We ran optB88-vdW on Al substituting for Zn in La2PdZn (space group P21/m) (1 in 8) (remark: doubtful: it includes the strain energy of another functional's geometry) and found that its substitutional energy is 0.0 eV.
We ran PBEsol+DMFT on a (111) slab of L12 MnPd3 (6.7 Å slab) and found that its largest long-lived d-shell local moment in the paramagnetic state is 4.183 Bohr magnetons and its largest instantaneous d-shell magnetic moment is 4.253 Bohr magnetons.
When WRh3 (space group Pm-3m, #221) is calculated with HSE06, the electronic density of states near the Fermi level (within about 0.2 eV) is 0.522 states/eV per atom and the avg. Fermi velocity vF is 4.961 10⁵ m/s.
We ran HSE06 on a neutral V_In center in ZrAg2In (space group Fm-3m, #225) (32-atom supercell, referenced to the pure elements) (remark: doubtful: it includes the strain energy of another functional's geometry) and found that its E_f is 1.9 eV.
We ran PBEsol on Cd3Zn3S2TeSe3 (space group Pm, #6) and found that its volume is 25 Å³ per atom.
We ran BEEF-vdW on a La_Y center in Y2ScAlN4 (space group C2/m, #12) (site fraction 1/8) (remark: doubtful: it includes the strain energy of another functional's geometry) and found that its substitutional energy is 1.3 eV.
When a Zn_Pd center (next to 7 Mg, 6 Pd and 1 Sn) in Mg5Pd6Sn (space group P2/m, #10) (site fraction 1/12) is calculated with r²SCAN+D3(BJ)+SOC (remark: doubtful: it includes the strain energy of another functional's geometry), the substitutional energy is 1.2 eV.
We ran PBEsol on an Ag_Cu center in Ba2IrCu (space group R3m, #160) (site fraction 1/7) and found that its electronic density of states near the Fermi level (within about 0.4 eV) is 0.666 states/eV per atom.
When a (10-10) slab of beta-Na2ThF6 (15.6 Å slab) is calculated with OFR2, the calculated bandgap energy is 6.6 eV.
When RbPt2Se3 (space group R-3m, #166) is calculated with PBEsol, the formation enthalpy is -0.6 eV atom⁻¹.
When a neutral V_Ag center in NiAgIn4 (space group P4/mmm, #123) (24-atom host supercell) is calculated with r2SCAN, the electronic density of states near the Fermi level (within about 0.4 eV) is 0.427 states/eV per atom.
We ran r2SCAN on a neutral Ni_Fe center in FePdNi (space group I4mm, #107) (27-atom host supercell) and found that its electronic density of states near the Fermi level (within about 0.4 eV) is 0.691 states/eV per atom, its spin polarization near EF is -57.40 %, its M_tot per cell is 35.26 Bohr magnetons and its largest atomic spin magnetic moment is 3.278 Bohr magnetons.
When a (110) slab of V4CrMn (space group P4/mmm, #123) (6.1 Å slab) is calculated with PBEsol, the γ_surf is 3.2 J m⁻².
When a neutral V_Ba center (next to 3 Ge and 1 Si) in Ba4SiGe (space group R-3m, #166) (24-atom host supercell) is calculated with r2SCAN (remark: doubtful: the moment doesn't fit the electron count, so bands are partly filled on this k-mesh), the M_tot per cell is 0.663 Bohr magnetons and the largest atomic spin magnetic moment is 0.072 Bohr magnetons.
When Cs2CdGeTe4 (space group I-42m, #121) is calculated with PET-MAD-S 1.6 (machine-learned potential), the lowest zone-center optical phonon frequency (negative if imaginary) is 34.86 1/cm.
When a neutral Ar_i center in Y6RuI10 (space group P-1, #2) (34-atom supercell, referenced to the pure elements) is calculated with r²SCAN+D3(BJ), the E_f is 1.1 eV.
We ran DD-r²SCANH on a neutral Mg-on-Ca antisite (site 2 of 2) in Ca4Mg3H14 (space group P31m) (63-atom cell) and found that its calculated widest gap in the density of states around EF is 5.215 eV and its calculated HOMO-LUMO gap is 5.215 eV.
When GaAlAsSb (space group Cm, #8) is calculated with PBEsol, the electronic density of states near the Fermi level (within about 0.2 eV) is 0.354 states/eV per atom and the avg. Fermi velocity vF is 9.794 10⁵ m/s.
When an O_N center in Sc2TiSnN (space group P4/mmm, #123) (site fraction 1/6) is calculated with HSE06, the electronic density of states near the Fermi level (within about 0.4 eV) is 0.641 states/eV per atom.
We ran r2SCAN on a (100) slab of CePdAl3 (space group I4mm, #107) (6.4 Å slab) and found that its γ_surf is 1.5 J m⁻².
When Ba2NiTe4O10Cl2 (space group P-1) is calculated with r2SCAN, the a-axis lattice constant is 5.530 Å, the lattice parameter b is 7.805 Å and the cell length c is 8.976 Å.
When the (110) surface of CoPtCu (space group I4mm) (11.3 Å film) is calculated with r2SCAN, the net magnetization is 0.8 μB/atom.
We ran rVV10 on Al5GaTe6 (space group Cm) (remark: doubtful: it relaxed to a cell whose proportions differ from the given one's by over 8%) and found that its electron band mass is 0.27 m₀.
When LaAuGaAl2 (space group Imm2, #44) is calculated with WC, the calculated bandgap energy is 0.0 eV.
When HfZr2Co3 (space group P-3m1, #164) is calculated with r2SCAN (remark: doubtful), the bulk modulus B is 139 GPa.
When a (010) slab of TiVO4 (space group Pmc21, #26) (8.7 Å slab) is calculated with PBEsol, the γ_surf is 1.4 J m⁻².
When a (010) slab of Ba2CaS3 (space group Immm, #71) (12.3 Å slab) is calculated with sX-LDA, the electron affinity χ is 2.2 eV.
When CaPd3V4O12 (space group Im-3, #204) is calculated with r2SCAN, the a-axis lattice constant is 7.390 Å. In the lab, CaPd3V4O12 (Im-3) shows a = 7.403 Å (300 K, diffraction).
We ran SevenNet-l3i5 (machine-learned potential) on a neutral Pb-on-Se antisite (site 3 of 3) in Pb5SSe3Te (space group Cm) (30-atom cell, from the pure elements) and found that its E_f is 2.3 eV.
When a (10-10) slab of BaRh2Sn (space group P63/mmc, #194) (11.8 Å slab) is calculated with r2SCAN, the γ_surf is 1.3 J m⁻².
When Co3Si (space group I4/mmm) is calculated with PBEsol (remark: doubtful), the electronic density of states near the Fermi level (within about 0.4 eV) is 1.270 states/eV per atom.
When a neutral In_Ga center (site 1 of 3) in InGa5P6 (space group P2, #3) (24-atom host supercell) is calculated with r2SCAN, the average outward breathing displacement of the defect's nearest neighbours is 0.126 Å and the maximum change in position of a host atom is 0.137 Å.